DFT results

InScO3 (space group R3c, No. 161) was studied in vdW-DF, where its computed electronic band gap equals 3.00 eV. Within DFT-LDA, the (1 0 0) surface plane of TaTiGe2Si2 (space group C2, No. 5) (8.5 Å thin film) is found to have a computed electronic band gap of 0.00 eV. Within GGA-PBEsol, a two-dimensional crystal of CdCl2-type NiI2 (1-layer) (remark: not the ground state) is found to have a computed electronic band gap of 0.21 eV. In the lab, NiI2 (R-3m) shows a band gap of 2.3 eV (film, 1 layer, scanning tunnelling spectroscopy). Within GGA-PBE, antifluorite Na2Se (space group Fm-3m) is found to have a computed electronic band gap of 2.03 eV. A sheet of HfZrS4 (space group C2/m) (2 layers) was studied in HSE, where its computed electronic band gap equals 1.85 eV. Within r²SCAN+D3(BJ), a two-dimensional crystal of W2S3Te (space group Pmc2_1, No. 26) (layer count 2) is found to have a computed electronic band gap of 0.72 eV. The (10-10) surface plane of ZnHgSe2 (space group P6_3mc, No. 186) (7.2 Å thin film) was studied in HSE, where its computed electronic band gap equals 1.52 eV. The (10-10) surface plane of wurtzite MgO (8.6 Å thin film) was studied in HSE, where its computed electronic band gap equals 4.33 eV. As measured, bulk MgO (Fm-3m) has a band gap of 7.7 eV (direct, optical).